{"formula": "Bi2FeAlO6", "sg": "R3", "xc": "MACE-MPA-0 (machine-learned potential)", "bulk modulus K [GPa]": 105}
{"formula": "NiMgZn2", "sg": "P4/mmm", "case": "cell parameters taken from NiHgZn2", "xc": "PBE", "electronic density of states near the Fermi level (within about 0.2 eV) [states/eV per atom]": 0.471}
{"formula": "InGa2N3", "sg": "Cmc2_1", "xc": "SevenNet-l3i5 (machine-learned potential)", "cell volume per atom [Å³/atom]": 13.0}
{"formula": "SnSiC2", "sg": "P3m1", "xc": "r²SCAN", "electron band mass [mₑ]": 0.33}
{"formula": "HfWCSi", "sg": "R3m", "case": "under biaxial strain of -1.6% in the (0001) plane", "xc": "r²SCAN+rVV10", "calculated bandgap [eV]": 0.00}
{"formula": "LaYAl2O6", "sg": "R32", "case": "biaxially strained by -2.4% in the (0001) plane, cell otherwise fixed", "xc": "PBE", "remark": "doubtful", "elastic strain energy [meV/atom]": 20.52}
{"formula": "InAlSe3", "sg": "P6_3/mmc", "case": "cell parameters taken from YAlSe3", "xc": "PBEsol", "average nearest-neighbor distance [Å]": 2.585, "average distance from the In site to its 6 nearest neighbors [Å]": 2.835}
{"formula": "SiO2", "sg": "Pna2_1", "case": "[001] axis strained uniaxially by -0.8%", "xc": "BKS (force field)", "remark": "doubtful: it relaxed to a cell whose proportions differ from the given one's by over 8%", "cell volume per atom [Å³/atom]": 14.8, "measured": "unstrained SiO2 (P3221): volume 12.55 Å³/atom (diffraction)"}
{"formula": "KLaZr2O6", "sg": "I-42m", "xc": "LDA", "lattice parameter a [Å]": 5.658, "c [Å]": 8.331, "density [g/cc]": 5.685, "average nearest-neighbor distance [Å]": 2.173, "smallest first-neighbour distance of lanthanum [Å]": 2.406, "maximum first-shell La–neighbour separation r_max [Å]": 2.406}
{"formula": "W3MoS8", "sg": "P-6m2", "case": "under biaxial strain of +1.2% in the (0001) plane", "xc": "PBE+D3(BJ)", "calculated bandgap [eV]": 0.70, "measured": "Mo0.25W0.75S2 (alloy, P63/mmc): optical gap 1.9 eV (1 layer, reflectance contrast at room temperature)"}
{"formula": "GeCuPF", "sg": "P4/mmm", "xc": "LDA (VWN)", "electronic density of states near the Fermi level (within about 0.2 eV) [states/eV per atom]": 0.173, "average vF [10⁵ m/s]": 10.90}
{"formula": "Cd4GeSiO8", "sg": "P3m1", "xc": "SevenNet-l3i5 (machine-learned potential)", "lowest optical-branch frequency at the BZ center (negative for an imaginary mode) [cm⁻¹]": 27.42}
{"formula": "tetragonal WSi2", "sg": "I4/mmm", "xc": "LDA", "cell volume per atom [Å³/atom]": 13.2, "measured": "volume 13.48 Å³/atom (diffraction)"}
{"formula": "HfTa3NbC5", "sg": "Imm2", "case": "under biaxial strain of +1.5% in the (001) plane", "xc": "PET-OMat-S (machine-learned potential)", "elastic strain energy [meV/atom]": 8.942, "half-trace of the in-plane stress tensor (compression negative) [GPa]": 8.198}
{"formula": "Na3AlCSe", "sg": "Ima2", "case": "+1% biaxial strain in the (001) plane", "xc": "PBEsol", "lattice parameter a [Å]": 5.789, "lattice parameter b [Å]": 12.81, "c [Å]": 6.530, "density [g/cc]": 2.564, "average nearest-neighbor distance [Å]": 2.433, "smallest first-neighbour distance of selenium [Å]": 2.699}
{"formula": "TiIn3O6", "sg": "R3", "xc": "PBEsol", "magnetic moment [μB per atom]": 0.05}